Q: What does r2SCAN give for Ni3B (Pnma) (pressurized to 12 GPa)?
A: The mean atomic volume is 8.8 Å³/atom.
As measured, Ni3B (Pnma) at ambient pressure has a volume of 9.48 Å³/atom (293 K, diffraction).

Task: estimate the r²SCAN+D3(BJ) result for CdSn5O6 (P4mm) (cell parameters taken from MgSn5O6).
Answer: N(E) within ~0.4 eV of E_F 0.141 states/eV per atom

Q: What does PET-OMAD-S (machine-learned potential) give for GeBi2Se2Te2 (Imm2)?
A: The mean atomic volume is 30.0 Å³/atom.

Q: What does BLYP give for NbMo3C2N2 (Pm) (under biaxial strain of -0.8% in the (010) plane)?
A: The N(E) within ~0.2 eV of E_F is 0.292 states/eV per atom, the energy difference ΔE with respect to the unstrained lattice is 3.073 meV per atom and the average in-plane stress (σ_xx + σ_yy)/2 (tensile > 0) is -5.557 GPa.